Computed values

Hf4FeZn (P4/mmm) | r2SCAN+rVV10 (remark: doubtful: a missing or small moment may come from starting with too little spin, or none) | atomic volume: 18 Å3/atom
Ti2VS4Te2 (C2/m) | rev-vdW-DF2 | atomic volume: 21 Å3/atom
Cs2AgCoI2Cl4 (C2/m) | PBEsol | atomic volume: 31 Å3/atom
monoclinic SbAs₃Te₃ (Cm, no. 8) | rev-vdW-DF2 | atomic volume: 27 Å3/atom
trigonal InAlAsSb (P3m1, no. 156) | r2SCAN | atomic volume: 29 Å3/atom
monoclinic zinc molybdate (P2₁/c, no. 14) | HSE06 | atomic volume: 26 Å3/atom; vs expt.: ZnMoO4 (P-1): volume 14.27 Å³/atom (diffraction)
monoclinic barium bismuth arsenide Ba₂Bi₅As (Cm, no. 8) | MACE-MPA-0 (machine-learned potential) | atomic volume: 37 Å3/atom
zincblende boron nitride | r2SCAN | atomic volume: 6 Å3/atom; vs expt.: volume 5.91 Å³/atom (diffraction)
cubic ScCoPdAl intermetallic (F4̄3m, no. 216) | PBEsol | atomic volume: 14 Å3/atom
monoclinic La₆As₂S (C2/m, no. 12) | HSE06 | atomic volume: 31 Å3/atom
CoSn4 (Ccce) | PBEsol | atomic volume: 22 Å3/atom
TaFe4Al3 (P4/mmm) | PBEsol | atomic volume: 12 Å3/atom
orthorhombic Rb₃NbS₂Te₂ (Fmm2, no. 42) | PET-OMat-S (machine-learned potential) | atomic volume: 41 Å3/atom
W5Ag3 (Immm) | r2SCAN+SOC | atomic volume: 16 Å3/atom
orthorhombic gallium bismuth oxide GaBiO₄ (Cmmm, no. 65) | r2SCAN | atomic volume: 12 Å3/atom
monoclinic CoAsO₄ (C2/m, no. 12) | HSE06+D3 | atomic volume: 10 Å3/atom